monoclinic W2Ru3Ni (Cm), under biaxial strain of -1.2% in the (100) plane by r2SCAN -> calculated electronic band gap 0.00 eV
rhombohedral Co2PtNi3 (R-3m) by MS-PBEl -> calculated electronic band gap 0.00 eV
orthorhombic MnFe2Pb3 (Cmmm) by HSE06 -> calculated electronic band gap 0.00 eV
orthorhombic TlPbBr3 (Pnma) by LAK -> calculated electronic band gap 3.06 eV
InAl4Sb4As (I-4) by HSE06 -> calculated electronic band gap 1.81 eV
orthorhombic HfTi2Ga4 (Immm), at 16 gigapascals by r2SCAN -> calculated electronic band gap 0.00 eV
monoclinic NaLiZnS2 (Cm), constrained to the NaLiMnS2 lattice by r²SCAN+rVV10 -> calculated electronic band gap 2.30 eV; vs lab value: unstrained NaLiZnS2 (alloy, P-3m1): band gap = 3.41 eV (UV-Vis transmission)
trigonal Ta2NbGe3C6 (P3m1) by HISS -> calculated electronic band gap 0.00 eV
orthorhombic KAu2AsO4 (I222) by PBEsol -> calculated electronic band gap 0.24 eV
Ca2PtRhSi2 (P21/m), +1.5% biaxial strain in the (001) plane, other dimensions held by r²SCAN-L -> calculated electronic band gap 0.00 eV
tetragonal KTlCl4 (I41/a) by GW (G0W0 from PBE) -> calculated electronic band gap 4.95 eV
tetragonal FeRh4AuGa2 (P4/mmm), under biaxial strain of +3% in the (001) plane by PBEsol -> calculated electronic band gap 0.00 eV
rhombohedral CdAl2SiO6 (R3) by HSE06 -> calculated electronic band gap 5.37 eV
monoclinic C2H7NS (Cc), at 4.5 gigapascals by r²SCAN+D3(BJ) -> calculated electronic band gap 4.38 eV
monoclinic Sr4CrFeO6 (C2/m), uniaxial strain ε = -0.8% along [001] by LDA -> calculated electronic band gap 0.00 eV
triclinic B5P2AsSb2 (P1), P1 chemical order, 67% hetero-pairs by r2SCAN -> calculated electronic band gap 1.12 eV